Simulation summary

formula & space group & case & expt. & method & remark & formation energy per atom [eV per atom] \\
\hline
TiGe2SiO8 & Pmmn & - & - & PBEsol & - & -2.29 \\
Cu$_{3}$Zr$_{2}$Zn & #164 & - & - & SevenNet-0 (machine-learned potential) & - & -0.14 \\
silicon dioxide (SiO$_{2}$) & #33 & - & SiO2 (phase not stated): formation enthalpy = -217.7 kcal/mol (298 K, crystalline) & PBE & - & -2.80 \\
caesium cadmium bromide (CsCdBr$_{3}$) & #194 & - & formation enthalpy = -743 kJ/mol (powder, 298.1 K, solution calorimetry) & PET-MAD-S 1.6 (machine-learned potential) & - & -1.62 \\
yttrium niobate (YNbO$_{4}$) & #13 & - & - & PBE & - & -3.15 \\
KRbTa$_{2}$O$_{6}$ & #12 & - & - & LDA & doubtful: it includes the strain energy of another functional's geometry & -3.04 \\
Al$_{2}$GaSe$_{2}$S & - & nanosheet & - & PBE & - & -0.73 \\
PtPdTe4 & P21/c & - & - & r²SCAN & - & -0.28 \\
FeCo$_{2}$Pt$_{3}$ & #12 & - & - & WC & doubtful: it includes the strain energy of another functional's geometry & -0.12 \\
NbWS$_{4}$ & #6 & - & - & r²SCAN & doubtful: it includes the strain energy of another functional's geometry & -1.00 \\
molybdenum diselenide (MoSe$_{2}$) & #11 & - & MoSe2 (P63/mmc): formation enthalpy = -234.4 kJ/mol, or -0.8098 eV/atom (298 K, fluorine combustion calorimetry) & SCAN & doubtful: it includes the strain energy of another functional's geometry & -0.58 \\
Bi$_{2}$S$_{2}$Se & #10 & - & - & MACE-MPA-0+D3(BJ) (machine-learned potential) & - & -0.48 \\
Ga$_{4}$PAs$_{2}$Sb & #25 & - & - & r²SCAN & doubtful: it includes the strain energy of another functional's geometry & -0.38 \\
InGa$_{3}$PBiSb$_{2}$ & #8 & - & - & PW91 & doubtful: it includes the strain energy of another functional's geometry & -0.11 \\
1T-TiSSe & - & - & - & PET-OMAD-S (machine-learned potential) & doubtful: it includes the strain energy of another functional's geometry & -1.26 \\
BiSb$_{3}$Sn$_{4}$O$_{14}$ & #166 & - & - & LAK & doubtful: it includes the strain energy of another functional's geometry & -1.63 \\
3R-Nb$_{2}$CS$_{2}$ & - & nanosheet, 1 layer & - & optB88-vdW & doubtful: it includes the strain energy of another functional's geometry & -1.00 \\
Pd$_{2}$SeO & #69 & - & - & MACE-MPA-0 (machine-learned potential) & - & -0.29 \\
Na$_{2}$Ta$_{2}$S$_{5}$O & #139 & - & - & SevenNet-l3i5 (machine-learned potential) & - & -1.13 \\
FeW$_{3}$ & #225 & - & - & MACE-MPA-0 (machine-learned potential) & - & 0.16 \\
TiVCo2Si2 & Pmn21 & - & - & PBE & - & -0.70 \\
C14 ScMn$_{2}$ & #194 & - & - & PBEsol & - & -0.18 \\
titanium monoselenide (TiSe) & #194 & - & TiSe (phase not stated): formation enthalpy = -222 kJ/mol (298.15 K, provisional value, uncertainty 42 kJ/mol, phase homogeneity range uncertain, calorimetry) & optB88-vdW & doubtful: it includes the strain energy of another functional's geometry & -1.10 \\
HfZrO4 & P21/m & - & - & PBEsol & - & -3.59 \\
TaSiC$_{2}$ & #156 & - & - & PET-OMAD-S (machine-learned potential) & - & 0.01 \\
Mg3Cd3SeS5 & P31m & - & - & MACE-MPA-0 (machine-learned potential) & - & -1.02 \\
Pt$_{2}$SeTe$_{3}$ & #8 & - & - & MACE-MPA-0 (machine-learned potential) & - & -0.42 \\
CdZnO2 & Cm & - & - & PBE & - & -1.18 \\
Rb$_{2}$TeSe$_{4}$ & #12 & - & - & MS2 & doubtful: it includes the strain energy of another functional's geometry & -0.70 \\
Ge$_{3}$As$_{4}$ & #159 & - & - & PBEsol & - & 0.13 \\
AlGa7As4Sb4 & Pm & - & - & PET-MAD-S 1.6 (machine-learned potential) & - & -0.33 \\
Cd3SSeTe & P3m1 & - & - & SCAN & doubtful: it includes the strain energy of another functional's geometry & -0.61 \\